Computed values

crystal; space group; system; observed; method; remark; result
Hf2S2SeTe; P3m1; -; -; rVV10; without LO-TO splitting; top optical phonon 299 cm⁻¹
PtRhCu6; P4/mmm; -; -; PBEsol; -; bulk modulus 197 GPa
CaMgY4O8; Amm2; -; -; r2SCAN+D3(BJ); -; highest zone-centre vibration of the computed cell 613.5 cm⁻¹
V3C2N; Immm; +0.5% equibiaxial strain in (001); -; MACE-MPA-0 (machine-learned potential); -; lowest optical phonon at the zone centre (negative if imaginary) 130.9 cm⁻¹
Ba2IrZnO6; Fm-3m; at 3 GPa; -; MACE-MPA-0 (machine-learned potential); not the ground state; lowest optical phonon at the zone centre (negative if imaginary) 89.48 cm⁻¹
LiCu2VSeS3; Cm; -; -; HSE06; -; energy of formation -0.9 eV per atom
TaCuGa2; P4/mmm; -; -; MS1; -; volume 14 Å³ per atom
La2AsSe; Pmmn; -; -; r2SCAN; -; elastic Debye temperature 278.1 K
Mg2OS; Pmmn; at 4 GPa; -; r2SCAN; -; "longest distance from S to its first shell of neighbours 2.752 Å; change in volume -3.619 %"
BaCa2Bi2; P-3m1; -; -; WC; -; volume 39 Å³ per atom
Zr2PSeS; P2/m; -; -; optPBE-vdW; -; volume 22 Å³ per atom
Rb2Li2HfSe4; C222; -; -; GW (G0W0 from PBE); -; calculated band gap 4.0 eV
Cd3ZnSe3Te; Cm; pressurized to 1.5 GPa; -; HSE06; -; lowest optical phonon at the zone centre (negative if imaginary) 29.85 cm⁻¹
delafossite PdCoO2; R-3m; at 7.5 GPa; PdCoO2 (R-3m) at ambient pressure: plasma energy = 0.285 eV (single crystal, along c, 295 K, polarized reflectance); r2SCAN; doubtful: two programs disagree under PBEsol; "Drude plasma energy (along c) 0.243 eV; resistivity times mean free path, ρλ (along c) 5895 10⁻¹⁶ Ω m²"
CdHg5Se2Te4; Cm; -; -; PBEsol; -; volume 32 Å³ per atom
Na5LiSb2; P4/mmm; -; -; PBEsol; -; highest zone-centre vibration of the computed cell 206.8 cm⁻¹